Formula & Space group & Case & Method & Remark & Result & lab value \\
\hline
Sr3Rh8B6 & Fmmm & neutral Rh vacancy (site 1 of 3), 34-atom cell & r2SCAN meta-GGA & - & mean radial displacement of the defect's first coordination shell (positive outward) 0.056 Å; displacement d$_{max}$ of the most displaced host atom 0.094 Å & - \\
spinel SnInCuS$_4$ & #74 & - & DD-r²SCANH & - & calculated maximum gap around the Fermi energy 1.228 eV; calculated HOMO-LUMO energy gap ΔE$_{HL}$ 1.228 eV & SnInCuS4 (alloy, Fd-3m): band gap = 1.58 eV (80 K, photoluminescence) \\
tetragonal CoMo$_2$Ti$_3$ & #123 & - & r2SCAN meta-GGA & - & mean atomic volume 14.9 Å³/atom & - \\
tetragonal Ru$_2$GeSn & #123 & neutral Sn monovacancy, 32-atom supercell, elemental reference states & SevenNet-l3i5 (machine-learned potential) & doubtful: it relaxed to a cell whose proportions differ from the given one's by over 8% & energy of formation -0.12 eV & - \\